Computed values

[revTPSS] Zr2InC MAX phase [P63/mmc]: formation energy per atom = -0.82 eV/atom
[optB88-vdW] Na2ZnGe2Se6 [I4/mcm]: formation energy per atom = -0.62 eV/atom
[MS2] Cr3B4 [Immm]: formation energy per atom = -0.33 eV/atom; vs lab value: formation enthalpy -281.2 kJ/mol (orthorhombic, 298 K)
[rVV10] LiIn [Fd-3m]: formation energy per atom = -0.24 eV/atom
[r²SCAN] powellite (CaMoO4): formation energy per atom = -2.76 eV/atom; vs lab value: formation enthalpy -369.5 kcal/mol (298 K)
[B3LYP] Cs2ZnGe3S8 [P21/c] (remark: it relaxed far from the starting structure): formation energy per atom = -0.84 eV/atom
[HSE06] orthorhombic CoP: formation energy per atom = -0.36 eV/atom; vs lab value: formation enthalpy -35 kcal/mol, or -0.759 eV/atom (298 K)
[GGA-PBE] double perovskite Ca3WO6: formation energy per atom = -2.81 eV/atom; vs lab value: formation enthalpy -3.0399 eV/atom (298 K)
[r²SCAN] La3CuGeSe7 [P63]: formation energy per atom = -1.63 eV/atom
[r2SCAN+D4] Ni3TeO6 [R3]: formation energy per atom = -1.22 eV/atom; vs lab value: formation enthalpy -1265 kJ/mol (powder, 298 K, transpiration vapour pressure)
[r2SCAN, corrected for spin-orbit coupling] ThOSe [P4/nmm]: formation energy per atom = -3.22 eV/atom
[r²SCAN] defect chalcopyrite HgIn2Te4 [I-4]: formation energy per atom = -0.41 eV/atom
[HSE06, corrected for spin-orbit coupling] Bi2MnTe4 [R-3m]: formation energy per atom = -0.32 eV/atom
[HSE06+D3] Ba3Sr2Ti5O15 [C2/m]: formation energy per atom = -3.36 eV/atom
[MS2] anglesite (PbSO4) [Pnma]: formation energy per atom = -1.44 eV/atom; vs lab value: formation enthalpy -920 kJ/mol (orthorhombic)
[vdW-DF2] Ti5Si3 [P63/mcm]: formation energy per atom = -0.53 eV/atom; vs lab value: formation enthalpy -580 kJ/mol (298 K)
[BEEF-vdW] ThOTe [P4/nmm] (remark: it relaxed far from the starting structure): formation energy per atom = -2.64 eV/atom
[r2SCAN+D4] AgSbO3 [Fd-3m]: formation energy per atom = -1.19 eV/atom
[optB86b-vdW] Bi3O4Cl [C2/c]: formation energy per atom = -1.37 eV/atom
[BEEF-vdW] CeCu2Si2 [I4/mmm]: formation energy per atom = -0.55 eV/atom
[r2SCAN+D3] C15 ScIr2 [Fd-3m]: formation energy per atom = -0.81 eV/atom; vs lab value: formation enthalpy -198.9 kJ/mol (powder, direct synthesis calorimetry)
[BEEF-vdW, with its ensemble's spread] half-Heusler HfPdSn: formation energy per atom = -0.60 eV/atom
[HSE06+D3] russellite Bi2WO6: formation energy per atom = -1.67 eV/atom; vs lab value: formation enthalpy -1441 kJ/mol (oxide-melt solution calorimetry)
[optB86b-vdW] Hf3Ge2 [P4/mbm]: formation energy per atom = -0.72 eV/atom